First-principles data

Calculations on ordered LaAl0.25Ga0.75 (space group Cm, No. 8) (-2% biaxial strain parallel to (001)) with CHGNet 0.3.0 (machine-learned potential) (remark: doubtful: it relaxed to a cell whose proportions differ from the given one's by over 8%) yield a volume of 28.1 Å³/atom.

Calculations on TiAs (space group P6_3/mmc, No. 194) (+3% strain applied along the [11-20] axis) with HSE06 yield a volume of 17.1 Å³/atom.

Calculations on CsHO (space group Cmc2_1, No. 36) with LDA yield a volume of 16.3 Å³/atom.

With HSE06, we obtain for BaLaNi2Bi2 (space group P-3m1) a volume of 27.2 Å³/atom.

With HSE06, we obtain for MgZnCd2S2Se2 (space group Pm) a volume of 25.0 Å³/atom.

With GFN1-xTB (tight binding), we obtain for ZrSnPt3Se10 (space group P3m1, No. 156) (1.5 GPa) (remark: doubtful: it relaxed to a cell whose proportions differ from the given one's by over 8%) a volume of 19.6 Å³/atom.

Calculations on RhCuAl6 (space group Fm-3m, No. 225) with HSE06 yield a volume of 14.7 Å³/atom.

With r2SCAN, we obtain for Ba4Sn3O10 (space group I4/mmm) a volume of 15.1 Å³/atom.

Calculations on NaGaSn (space group P6_3/mmc, No. 194) with r2SCAN yield a volume of 27.6 Å³/atom.

Experimentally, Sr2PbO4 (Pbam) has a volume of 15.47 Å³/atom (diffraction). Calculations on Sr2PbO4 (space group P2_1/m, No. 11) with r2SCAN+rVV10 yield a volume of 18.3 Å³/atom.

Calculations on Ta2Nb3Mn (space group R-3m) with MACE-MPA-0 (machine-learned potential) yield a volume of 17.4 Å³/atom.

Experimentally, unstrained TaC (Fm-3m) has a volume of 11.04 Å³/atom (diffraction). Calculations on rock salt TaC (space group Fm-3m, No. 225) (+0.8% biaxial strain parallel to (110)) with PET-OMat-S (machine-learned potential) yield a volume of 11.3 Å³/atom.

Calculations on Rb2CuAuC4 (space group Pmmm, No. 47) with HSE06 yield a volume of 27.0 Å³/atom.

Calculations on ordered Hg0.75Zn0.25Te (space group Amm2, No. 38) with r2SCAN+D4 yield a volume of 33.3 Å³/atom.

With PET-OMat-S (machine-learned potential), we obtain for Ti2MnB6 (space group R-3m) a volume of 8.2 Å³/atom.

With HSE06, we obtain for PbCd2ZnSe4 (space group Pm, No. 6) a volume of 29.0 Å³/atom.